Computed values

Al2AsN (space group P4/mmm), -4.5% [100] uniaxial strain, lateral dimensions fixed by LDA => density of states within about 0.2 eV of the Fermi level 0.132 states/eV per atom, energy relative to the unstrained cell 21.81 meV/atom, uniaxial stress, positive in tension -12.90 GPa
Li5SbO (space group F-43m) by PBE+D3(BJ) => hole mass (harmonic mean over directions) 0.235 m_e
HfP2S6 (space group Fdd2), +1% biaxial strain in the (001) plane by PBEsol => volume 27.5 Å³/atom
As2Te3, sheet, +1.5% uniaxial strain along a shortest lattice vector by PBE => ionization energy 4.69 eV
gallium aluminum oxide GaAlO3 (space group Cm), -1% axial strain in the [010] direction by PBE => hole mass (harmonic mean over directions) 3.617 m_e, energy relative to the unstrained cell 1.017 meV/atom, uniaxial stress, positive in tension -2.963 GPa
cobalt nickel bismuth arsenide Co2Ni2BiAs3 (space group Pmm2), at 20 GPa by SevenNet-0 (machine-learned potential) => volume 13.7 Å³/atom
copper tin oxide CuSnO2 (space group P4mm) by LDA (remark: doubtful: it relaxed to a cell whose proportions differ from the given one's by over 8%) => density of states within about 0.2 eV of the Fermi level 0.465 states/eV per atom, mean Fermi velocity 3.333 10⁵ m/s
Sn3SO6 (space group P21/m) by LDA => mean electron mass 0.81 m_e
tetragonal ZrOS (space group P4/nmm), -2% uniaxial strain along [110] by r²SCAN => volume 13.7 Å³/atom; vs measured: unstrained ZrOS (P213): volume = 15.40 Å³/atom (diffraction)
niobium zirconium nitride Nb2ZrN3 (space group P2/m) by r²SCAN => density 7.913 g/cm³, mean distance to the nearest neighbour 2.216 Å, lattice constant a 5.489 Å, lattice constant b 3.159 Å, lattice constant c 7.722 Å, β of the conventional cell 90.03 °
Sn3Ge3N8 (space group C2), +0.5% uniaxial strain along [100] by r²SCAN => energy relative to the unstrained cell 0.118 meV/atom, uniaxial stress, positive in tension 0.893 GPa
SrPdGa3 intermetallic (space group Cmcm), +1% axial strain in the [100] direction by r²SCAN => longest distance from Pd to its first shell of neighbours 2.568 Å, mean transverse strain -0.292 %
rock-salt HfC by optB88-vdW => volume 12.5 Å³/atom
HgZnO2 (space group R3m) by LDA => volume 13.7 Å³/atom
Be15Hf6Co8 intermetallic (space group Fm-3m) by PBE => largest spin moment on one atom 0.000 μB
ordered BaCl0.4Br1.6 (space group P4/n) by PET-OMAD-S (machine-learned potential) => bulk modulus 24 GPa
Cd2AgSn2 intermetallic (space group I41/amd) by SevenNet-0 (machine-learned potential) => energy of formation 0.00 eV/atom
WMoO6 (space group P4/mmm) by PET-OMAD-S (machine-learned potential) => lowest optical phonon at the zone centre (negative if imaginary) -298.5 cm⁻¹
CaMg2AsBi (space group P3m1) by PET-OMAD-S (machine-learned potential) => lowest optical phonon at the zone centre (negative if imaginary) 82.12 cm⁻¹
InSbSTe2, ultrathin sheet, fixed BiSbSTe2 cell by HSEsol => calculated smallest direct gap 1.017 eV
SiGeP2O (space group P21) by PBEsol => energy of formation -0.58 eV/atom
zirconium molybdenum nitride ZrMo5N6 (space group C2/m), -0.8% (001) biaxial strain by r²SCAN => density of states within about 0.4 eV of the Fermi level 0.376 states/eV per atom, energy relative to the unstrained cell 2.750 meV/atom, mean in-plane stress, positive in tension -5.126 GPa
CdCl2-type NiCl2 (space group R-3m), at 4.5 GPa by PBEsol => net moment 0.67 μB/atom
cobalt nickel silicide Co3NiSi8 (space group C2/m), +0.5% (001) biaxial strain by PBEsol => volume 12.6 Å³/atom
ordered Sc0.4In0.4Ga0.2N (space group Cm) by r²SCAN => shortest distance from Sc to its first shell of neighbours 2.200 Å, longest distance from Sc to its first shell of neighbours 2.351 Å
PbCl2 (space group Fm-3m) by PBEsol => shear modulus (Hill average) 12.75 GPa, Young's modulus (Hill average) 34.86 GPa, elastic constant C11 74.40 GPa, elastic constant C12 28.19 GPa, elastic constant C44 8.37 GPa; vs measured: PbCl2 (orthorhombic, Pnma): shear modulus = 10.24 GPa (298 K, Hill average of single-crystal constants, Brillouin scattering elastic constants)
Hf3ZrCN3 (space group R3m) by PBEsol => density of states within about 0.2 eV of the Fermi level 0.291 states/eV per atom
cobalt germanide CoGe2 (space group Cmce) by PBEsol => volume 14.0 Å³/atom
ordered GaTe0.25Se0.25S0.5 (space group P3m1) by PBE+D3(BJ) => mean electron mass 0.13 m_e
W (space group Im-3m) by PBE+SOC => density of states within about 0.2 eV of the Fermi level 0.431 states/eV per atom, mean Fermi velocity 7.721 10⁵ m/s
ilmenite-type MnGeO3 (space group R-3), +2.4% (0001) biaxial strain by rigid-ion Morse (force field) => volume 10.9 Å³/atom; vs measured: unstrained MnGeO3 (Pbca): volume = 12.20 Å³/atom (diffraction)
Cd2ZnS2Se (space group I-4m2), +0.5% (001) biaxial strain by WC => energy relative to the unstrained cell 0.191 meV/atom, mean in-plane stress, positive in tension 0.279 GPa